Computed values

DFT (PBEsol) predicts that tetragonal Nb₂MnB₂ (space group P4/mbm) (AFM, alternating (100) planes) has a mean density of states in a window of roughly ±0.2 eV centred on EF of 0.557 states/eV per atom, a max. atomic spin moment ms of 0.489 μB and an E − EFM (FM-initialized reference) of 1.48 meV per Mn atom. RPBE predicts that Ni (space group Fm-3m) has a mean density of states in a window of roughly ±0.2 eV centred on EF of 1.832 states/eV per atom, a Fermi velocity averaged over the Fermi surface of 2.615 10⁵ m/s, a spin polarisation near the Fermi level of -81.14 % and a max. atomic spin moment ms of 0.705 μB. Experimentally, it has an ordered moment of 0.6 μB (for Ni, reduced to saturation at 0 K). DFT (PBEsol) gives tetragonal MnSn₂ (space group I4/mcm) ((100)-plane biaxial strain: -0.75%) a mean density of states in a window of roughly ±0.2 eV centred on EF of 0.560 states/eV per atom, a spin polarisation near the Fermi level of -33.69 %, a max. atomic spin moment ms of 2.135 μB and an average of the two in-plane principal stresses (tension taken as positive) of -1.738 GPa. Measurements on unstrained MnSn2 (tetragonal, I4/mcm) find an ordered moment of 2.3 μB (for Mn, neutron diffraction). rev-vdW-DF2 gives HfMoSe3Te (space group P3m1) (+3% biaxial strain in the (0001) plane, other dimensions held) a mean density of states in a window of roughly ±0.2 eV centred on EF of 0.334 states/eV per atom, a strain-induced change in total energy of 16.26 meV per atom and an average of the two in-plane principal stresses (tension taken as positive) of 3.696 GPa. PBE+D3(BJ) gives ZrWS4 (space group P-6m2) (-2% biaxial strain in the (0001) plane) (remark: doubtful: the average over energy may be far from the value at the Fermi level itself, and can even change the other way) a mean density of states in a window of roughly ±0.2 eV centred on EF of 0.168 states/eV per atom. DFT (PBE) gives D022-TiGa3 (space group I4/mmm) (on the lattice of TiAl3) a mean density of states in a window of roughly ±0.2 eV centred on EF of 0.405 states/eV per atom and a Fermi velocity averaged over the Fermi surface of 4.999 10⁵ m/s. AM05 predicts that tetragonal ordered Ga₀.₇₅Al₀.₂₅ (space group I4/mmm) has a mean density of states in a window of roughly ±0.2 eV centred on EF of 0.403 states/eV per atom and a Fermi velocity averaged over the Fermi surface of 14.49 10⁵ m/s. vdW-DF predicts that hexagonal Al₂NI (space group P6̄m2) (using the Ga₂NI cell parameters) has a mean density of states in a window of roughly ±0.2 eV centred on EF of 0.213 states/eV per atom. DFT (PBEsol) gives cubic KCoF₃ (remark: not the ground state) a mean density of states in a window of roughly ±0.2 eV centred on EF of 0.908 states/eV per atom, a spin polarisation near the Fermi level of -99.86 % and a max. atomic spin moment ms of 2.691 μB. Experimentally, it has an ordered moment of 3.33 μB (powder, for Co, neutron diffraction). WC gives TiSnSe (space group P3m1) (on the lattice of TiSnS) a mean density of states in a window of roughly ±0.2 eV centred on EF of 0.509 states/eV per atom and a Fermi velocity averaged over the Fermi surface of 4.427 10⁵ m/s. DFT-LDA gives beta-brass (CuZn) (space group Pm-3m) a mean density of states in a window of roughly ±0.2 eV centred on EF of 0.236 states/eV per atom, a Fermi velocity averaged over the Fermi surface of 13.15 10⁵ m/s, a Voigt–Reuss–Hill shear modulus of 40.43 GPa, a VRH-averaged elastic modulus E of 111.5 GPa, a C11 of 163.1 GPa and a C12 of 149.8 GPa. In the lab, CuZn (Pm-3m) shows a shear modulus of 36.9 GPa (298 K, Hill average of single-crystal elastic constants, ultrasonic), a C11 of 127.9 GPa (beta-brass, single crystal, 298 K, ultrasonic pulsing) and a C12 of 109.7 GPa (experiment). In the lab, CuZn (bcc) shows a Young's modulus of 98.067 GPa (polycrystal). PBE+D3(BJ) gives tetragonal NaZn₂Ge₂ (space group I4/mmm) a mean density of states in a window of roughly ±0.2 eV centred on EF of 0.193 states/eV per atom. PW91 gives orthorhombic RbB₂C₆ (space group Amm2) (using the CsB₂C₆ cell parameters) a mean density of states in a window of roughly ±0.2 eV centred on EF of 0.229 states/eV per atom. rVV10 predicts that a 2D sheet of NbWS₂Te₂ (-1% equibiaxial in-plane strain) has a mean density of states in a window of roughly ±0.2 eV centred on EF of 0.723 states/eV per atom. r2SCAN meta-GGA gives monoclinic ordered NiSi₀.₂₅Ge₀.₇₅ (space group Pm) ((100)-plane biaxial strain: -2.4%) a mean density of states in a window of roughly ±0.2 eV centred on EF of 0.257 states/eV per atom and an average of the two in-plane principal stresses (tension taken as positive) of -5.052 GPa. r2SCAN+D3(BJ) predicts that simple cubic As has a mean density of states in a window of roughly ±0.2 eV centred on EF of 0.371 states/eV per atom and a Fermi velocity averaged over the Fermi surface of 17.21 10⁵ m/s. PBE+D3(BJ) gives trigonal ordered AuGaS₁.₅Se₀.₅ (space group P3m1) (using the In₂Ga₂S₃Se cell parameters) a mean density of states in a window of roughly ±0.2 eV centred on EF of 0.660 states/eV per atom. DFT (PBE) gives PbMnAs2 (space group R3m) (at 4 GPa) a mean density of states in a window of roughly ±0.2 eV centred on EF of 0.530 states/eV per atom, a Fermi velocity averaged over the Fermi surface of 4.413 10⁵ m/s, a spin polarisation near the Fermi level of -2.50 % and a max. atomic spin moment ms of 3.115 μB. DFT (PBEsol) predicts that DyNbS4 (space group I-4m2) (at 3 GPa) (remark: doubtful) has a mean density of states in a window of roughly ±0.2 eV centred on EF of 1.139 states/eV per atom. DFT (PBE) predicts that TiS (space group P63/mmc) has a mean density of states in a window of roughly ±0.2 eV centred on EF of 0.610 states/eV per atom, a Fermi velocity averaged over the Fermi surface of 2.679 10⁵ m/s and a ΔE relative to R3̄m of -88.18 meV per atom. rev-vdW-DF2 predicts that hexagonal TaMoSe₄ (space group P6̄m2) ((0001) biaxial strain, ε∥ = +2.4%, ε⊥ = 0) has a mean density of states in a window of roughly ±0.2 eV centred on EF of 0.447 states/eV per atom, a strain-induced change in total energy of 14.89 meV per atom and an average of the two in-plane principal stresses (tension taken as positive) of 4.601 GPa. r2SCAN+rVV10 predicts that TiCrN2 (space group P4/mmm) (+1.2% biaxial strain in the (110) plane) has a mean density of states in a window of roughly ±0.2 eV centred on EF of 0.297 states/eV per atom, a Fermi velocity averaged over the Fermi surface of 6.129 10⁵ m/s, a spin polarisation near the Fermi level of -20.12 % and a max. atomic spin moment ms of 2.609 μB. DFT-LDA predicts that hexagonal WCrS₄ (space group P6̄m2) (using the WCrSe₄ cell parameters) (remark: doubtful) has a mean density of states in a window of roughly ±0.2 eV centred on EF of 0.144 states/eV per atom. DFT-LDA gives 1T-PtSe2 (space group P-3m1) a mean density of states in a window of roughly ±0.2 eV centred on EF of 0.266 states/eV per atom. DFT (PBE) gives hexagonal LuPtSn (space group P6̄2m) ((0001)-plane biaxial strain: +1%) a mean density of states in a window of roughly ±0.2 eV centred on EF of 0.372 states/eV per atom, a strain-induced change in total energy of 1.484 meV per atom and an average of the two in-plane principal stresses (tension taken as positive) of 1.017 GPa. DFT-LDA gives V2OTeI2 (space group P4mm) (at 8 GPa) a mean density of states in a window of roughly ±0.2 eV centred on EF of 0.670 states/eV per atom. WC predicts that orthorhombic ordered Hf₀.₅Ti₀.₅Si₂ (space group Amm2) has a mean density of states in a window of roughly ±0.2 eV centred on EF of 0.238 states/eV per atom. DFT (PBEsol) gives tetragonal NbWO₅ (space group I4mm) a mean density of states in a window of roughly ±0.2 eV centred on EF of 0.273 states/eV per atom. r2SCAN meta-GGA gives tetragonal Ba₃CaSb₂O (space group P4/mmm) (remark: doubtful) a mean density of states in a window of roughly ±0.2 eV centred on EF of 0.086 states/eV per atom. DFT (PBEsol) gives Ti₂CSn MAX phase a mean density of states in a window of roughly ±0.2 eV centred on EF of 0.482 states/eV per atom. optB88-vdW gives tetragonal Ta₂S₅ (space group I4/mmm) a mean density of states in a window of roughly ±0.2 eV centred on EF of 0.445 states/eV per atom. DFT (PBEsol) predicts that ScPt3 (space group Pm-3m) (on the lattice of ScGa3) has a mean density of states in a window of roughly ±0.2 eV centred on EF of 0.745 states/eV per atom, a Fermi velocity averaged over the Fermi surface of 3.693 10⁵ m/s, a Voigt–Reuss–Hill shear modulus of 80.01 GPa, a VRH-averaged elastic modulus E of 204.8 GPa, a C11 of 237.5 GPa and a C12 of 113.7 GPa.